According to SevenNet-0 (machine-learned potential), alpha-cristobalite SiO₂ (-0.5% uniaxial deformation along [001]) has an atomic volume of 15.3 Å3/atom. In experiments on unstrained SiO2 (P41212), the volume is 14.35 Å³/atom (diffraction).
At the GGA-PBE level, Al in Fm-3m shows an atomic volume of 16.5 Å3/atom. Measurements on it find a volume of 16.60 Å³/atom (diffraction).
At the revPBE+D3(BJ) level, rhombohedral CdPbSSe in No. 160 shows a hole effective mass (harmonic mean over directions) of 0.450 m0.
At the SCAN level, tetragonal intermetallic Co₂NiCu in No. 139 shows an atomic volume of 10.7 Å3/atom.
According to GGA-PBEsol, rhombohedral silver strontium phosphide Ag₄SrP₂ in No. 166 has a DOS near E_F (about ±0.2 eV) of 0.120 states/eV per atom.
According to GGA-PBEsol, rock-salt HfC in Fm-3m has a bulk modulus B_0 of 255 GPa. As measured, it has a bulk modulus of 241 GPa (298 K).
According to AM05, tetragonal rubidium iodide RbI₃ in No. 139 has a ⟨v_F⟩ of 4.858 10⁵ m/s.
According to AM05, rhombohedral intermetallic Ni₄AgCuSn₂ in No. 166 (remark: doubtful: it includes the strain energy of another functional's geometry) has a formation energy from the elements of -0.15 eV/atom.